GaBP<sub>2</sub> [P-4m2], Si atom occupying a B lattice site (Si<sub>B</sub>), dopant: Si, 25% / MGGAC / calculated widest gap near the Fermi level 1.372 eV / calculated gap between filled and empty levels 0.000 eV
ordered Mg<sub>0.5</sub>Zn<sub>0.5</sub>S [P3m1], Cu atom occupying a Mg lattice site (Cu<sub>Mg</sub>), on 1 of 9 sublattice sites / HSE06 hybrid DFT (remark: doubtful: the cells may be in different spin or electronic states, so their differences needn't come from the stated change) / calculated widest gap near the Fermi level 2.518 eV / calculated gap between filled and empty levels 0.805 eV / largest spin moment on one atom 0.516 μB
wurtzstannite ZnCu<sub>2</sub>SiSe<sub>4</sub>, Ge atom occupying a Si lattice site (Ge<sub>Si</sub>), on 1 of 4 sublattice sites / HSE06 hybrid DFT / calculated widest gap near the Fermi level 1.458 eV / calculated gap between filled and empty levels 1.458 eV; vs measured: undoped ZnCu2SiSe4 (orthorhombic, wurtzite-derived, Pmn21): band gap 2.2 eV
ScIn2Al2N5 [Cm], neutral Al vacancy (site 2 of 2), 30-atom cell / HSE06 hybrid DFT / calculated widest gap near the Fermi level 2.020 eV / calculated gap between filled and empty levels 0.000 eV / net spin moment of the cell 3 μB / largest spin moment on one atom 0.617 μB
ilmenite NiTiO3 [R-3] / r²SCANh (remark: not the ground state) / calculated widest gap near the Fermi level 3.580 eV / calculated gap between filled and empty levels 3.580 eV / largest spin moment on one atom 1.716 μB; vs measured: ordered moment 2.25 μB (powder, for Ni, neutron diffraction)
SnGe<sub>5</sub>SSe<sub>5</sub> [Pm], Te atom occupying a Se lattice site (Te<sub>Se</sub>) (site 5 of 5), on 1 of 10 sublattice sites / HSE06 hybrid DFT / calculated widest gap near the Fermi level 0.403 eV / calculated gap between filled and empty levels 0.403 eV
Be3Zn4Te7 [R3m] / optB86b-vdW / calculated widest gap near the Fermi level 1.685 eV / calculated gap between filled and empty levels 1.685 eV
FeMgLiO<sub>3</sub> [C2], neutral Fe monovacancy (V<sub>Fe</sub>), 36 atoms/cell / LC-ωPBE / calculated widest gap near the Fermi level 6.818 eV / calculated gap between filled and empty levels 6.818 eV / net spin moment of the cell 2 μB / largest spin moment on one atom 4.123 μB